DFT results

Within GGA-PBEsol, Mn2GaSi (space group No. 31) (spins ferromagnetic) is found to have a computed band gap of 0.00 eV. Within HSE, Bi2SbTe3 (space group No. 156) (remark: doubtful: the gap is so narrow that the bands may be crossed or inverted) is found to have a computed band gap of 0.11 eV. MnAl (manganese aluminum) (space group No. 221) was studied in WC (remark: doubtful), where its density of states within about 0.2 eV of the Fermi level equals 1.008 states/eV per atom, its mean Fermi velocity equals 2.691 10⁵ m/s and its spin polarisation near the Fermi level equals -82.63 %. Within SevenNet-0 (machine-learned potential), CuSbOS (space group No. 160) (at 4 GPa) is found to have a lowest optical phonon at the zone centre (negative if imaginary) of 54.56 cm⁻¹. As measured, MoN (P63mc) has a volume of 10.01 Å³/atom (diffraction). Within SevenNet-0 (machine-learned potential), MoN (molybdenum mononitride) (space group No. 189) is found to have a volume of 11.1 Å³ per atom. MnNiS2 (space group No. 227) was studied in vdW-DF-cx (remark: doubtful: it includes the strain energy of another functional's geometry), where its energy relative to the R-3m order equals 4.257 meV/atom. In experiments on SnO2 (rutile, P42/mnm), the formation enthalpy is -138.8 kcal/mol, or -2.006 eV/atom. Within r²SCAN, α-PbO2-type SnO2 (space group Pbcn) is found to have an energy of formation of -1.85 eV per atom. Within GGA-PBEsol, a 2D slab of SnTe (stannous telluride) is found to have a mean in-plane Young's modulus of the sheet of 51.96 N/m. Within SevenNet-l3i5 (machine-learned potential), V2InC (space group No. 194) (+3% biaxial strain in the (0001) plane) is found to have a volume of 13.9 Å³ per atom. Experimentally, unstrained BaFe2As2 (I4/mmm) has a volume of 20.43 Å³/atom (293 K, diffraction). tetragonal barium iron arsenide (space group No. 139) (+3% uniaxial strain along [110]) was studied in PET-OMat-S (machine-learned potential), where its volume equals 20.4 Å³ per atom. Measurements on unstrained Cs3Bi2Br9 (P-3m1) find a volume of 38.79 Å³/atom (diffraction). Cs3Bi2Br9 (space group P-3m1) (+1.5% uniaxial strain along [1-100]) was studied in GGA-PBEsol, where its volume equals 38.3 Å³ per atom. GaBNSb (space group Pmm2) was studied in GGA-PBEsol, where its density equals 5.361 g/cm³, its mean distance to the nearest neighbour equals 1.905 Å, its lattice constant a equals 2.671 Å, its lattice constant b equals 3.140 Å, its lattice constant c equals 7.989 Å and its mean distance from the Ga site to its 2 nearest neighbours equals 2.137 Å. Experiment gives SrSnO3 (Pnma) at ambient pressure a band gap of 4.0 eV (approximate value). Within PBE0, cubic SrSnO3 (space group Pm-3m) (at 4 GPa) is found to have a computed band gap of 3.73 eV. Within GGA-PBEsol, PbSrF2I2 (space group No. 166) (on the lattice of BaSrF2I2) is found to have a mean distance to the nearest neighbour of 2.876 Å and a mean distance from the Pb site to its 6 nearest neighbours of 3.182 Å. SrAlSn (space group P63/mmc) (on the lattice of SrGaSn) was studied in GGA-PBEsol, where its lowest optical phonon at the zone centre (negative if imaginary) equals 45.38 cm⁻¹. Sr2SnTiO6 (space group P4/mmm) was studied in GGA-PBEsol (remark: doubtful), where its hole mass (harmonic mean over directions) equals 1.086 m_e. SrPbTi2O6 (space group No. 123) (-2% biaxial strain in the (001) plane) was studied in DFT-LDA (remark: doubtful), where its mean electron mass equals 0.57 electron masses. Within SevenNet-0 (machine-learned potential), SrCuOF (space group No. 129) is found to have an energy of formation of -2.04 eV per atom. When KBiO2 (C2/c) is measured, the volume is 18.92 Å³/atom (diffraction). KBiO2 (space group No. 166) was studied in r2SCAN+SOC, where its volume equals 17.5 Å³ per atom. InBN2 (space group R3m) was studied in revPBE, where its mean electron mass equals 0.16 electron masses. Hf3SnO8 (space group No. 121) was studied in GGA-PBEsol (remark: doubtful), where its computed smallest direct gap equals 3.759 eV. Within SCAN, Cd2SeTe (space group P-4m2) is found to have a computed band gap of 0.82 eV. Within PET-OMat-S (machine-learned potential), Cd6S5Te (space group No. 156) is found to have a lowest optical phonon at the zone centre (negative if imaginary) of 22.19 cm⁻¹. Within GGA-PBE, SiO2 (space group P6222) (at 6 GPa) is found to have a change in volume of -4.259 %. Measurements on Mo2S3Se (alloy, P63/mmc) find an optical gap of 1.79 eV (1 layer, photoluminescence). Within GW (G₀W₀@PBE), Mo2S3Se (space group P3m1) (+1.2% shear strain between [11-20] and [0001]) is found to have a computed band gap of 1.12 eV. CuV2O5 (space group No. 63) was studied in r²SCAN, where its largest spin moment on one atom equals 0.730 μB. Pb2In2O5 (space group Ima2) was studied in PBE+D3, where its energy of formation equals -1.27 eV per atom. Within GW (G₀W₀@PBE), Sn3GeS4Se4 (space group No. 164) is found to have a computed smallest direct gap of 1.217 eV. Experiment gives unstrained ZnSe (zinc blende, F-43m) a highest zone-centre phonon of 205 cm⁻¹ (powder, 300 K, Raman scattering). wurtzite zinc monoselenide (+2.4% biaxial strain in the (10-10) plane) was studied in DFT-LDA (remark: without LO-TO splitting), where its top optical phonon equals 213 cm⁻¹. Within r²SCAN, a 2D slab of MgI2 (magnesium diiodide) is found to have a mean in-plane Young's modulus of the sheet of 30.38 N/m. Sc4AlN5 (space group R-3m) (+2% biaxial strain in the (0001) plane) was studied in DFT-LDA, where its volume equals 10.6 Å³ per atom. Within PBE+D3(BJ), InGaSe2 (space group P-6m2) is found to have a volume of 26.8 Å³ per atom.